DFT results

At the TM level, B11 TiAu in P4/nmm (+1.5% biaxial strain in the (110) plane) shows a volume per atom of 16.9 A^3/atom. In the lab, unstrained TiAu (Pm-3m) shows a volume of 17.23 Å³/atom (diffraction).